{"formula": "ZrTi3Si4", "sg": "Pmm2", "xc": "RPBE", "remark": "doubtful: it includes the strain energy of another functional's geometry", "enthalpy of formation [eV/atom]": -0.47}
{"formula": "Re3Te2Se2Br", "case": "sheet, +1.5% biaxial strain in its plane", "xc": "HSE06@PBE", "EA [eV]": 4.71}
{"formula": "Lu2CuGa8", "sg": "P4/mmm", "xc": "BLYP", "density of states within about 0.4 eV of the Fermi energy [states/eV per atom]": 0.403}
{"formula": "HfTi3N4", "sg": "C2/m", "xc": "revTPSS", "density of states within about 0.2 eV of the Fermi energy [states/eV per atom]": 0.412}
{"formula": "In2B3N5", "sg": "Fmm2", "xc": "HSE06@PBE", "calculated bandgap energy [eV]": 2.98}
{"formula": "fct FePt", "case": "pressure: 20 GPa", "xc": "DFT-r2SCAN", "density of states within about 0.2 eV of the Fermi energy [states/eV per atom]": 0.539, "⟨vF⟩ [10⁵ m/s]": 6.052, "near-EF spin polarization [%]": -45.55, "max. atomic spin moment ms [Bohr magnetons]": 3.107, "measured": "FePt (P4/mmm): ordered moment 2.8 μB (for Fe, by neutron diffraction, on a bulk sample)"}
{"formula": "LiSbS2", "sg": "I41/amd", "case": "pressure: 4 GPa", "xc": "DFT (LDA)", "remark": "doubtful: it includes the strain energy of another functional's geometry", "enthalpy with the Pmmm phase taken as zero [meV atom⁻¹]": -329.1}
{"formula": "CaCu2O2", "sg": "I41/amd", "case": "pressure: 5 GPa", "xc": "DFT-PBE", "average volume per atom [Å^3/atom]": 12.8}
{"formula": "Na2NiO2", "sg": "I4/mmm", "xc": "DFT-PBE", "remark": "not the ground state", "max. atomic spin moment ms [Bohr magnetons]": 1.187}
{"formula": "LuAlZrO5", "sg": "Amm2", "case": "pressure: 6 GPa", "xc": "WC", "electron effective mass [mₑ]": 0.67}
{"formula": "AuCdSn2", "sg": "P-3m1", "xc": "PET-OMat-S (machine-learned potential)", "frequency of the lowest Γ-point optical mode (negative values denote imaginary frequencies) [cm-1]": 40.89}
{"formula": "ScIn2GaO6", "sg": "R3", "xc": "DFT (LDA)", "electron effective mass [mₑ]": 0.29}